formula & symmetry & system & theory & calculated energy band gap [eV] & lab value \\
\hline
KYHf$_{2}$O$_{6}$ & Fm$\bar{3}$m & on the lattice of KLaHf2O6 & DFT-PBE & 2.55 & - \\
Sn2Si3Ge5 & Imm2 & +1.5% uniaxial strain along [010] & GLLB-SC & 0.42 & - \\
C & Fd-3m & +0.5% biaxial strain in the (111) plane & HSE06@PBE & 5.23 & unstrained C (diamond, Fd-3m): band gap 5.5 eV (298 K) \\
ordered W$_{0.5}$Mo$_{0.5}$Se$_{2}$ & P$\bar{6}$m2 & - & HSE06@PBE & 1.32 & W0.5Mo0.5Se2 (monolayer, P63/mmc): optical gap 1.57 eV (monolayer, 300 K, photoluminescence) \\